First-principles data

| crystal | symmetry | system | theory | V/N [Å3/atom] | experiment |
|---|---|---|---|---|---|
| GaPGeS | P3m1 | - | rVV10 | 22.6 | - |
| Al4Co | I4/mmm | - | MS-B86bl | 14.5 | - |
| Ta4C2PS | P-6m2 | - | SOGGA11 | 13.9 | - |
| AlCuCOCl4 | P-1 | -0.5% uniaxial deformation along [100] | PET-OMat-S+D3(BJ) (machine-learned potential) | 22.8 | unstrained AlCuCOCl4 (P-1): volume 24.41 Å³/atom (298 K, diffraction) |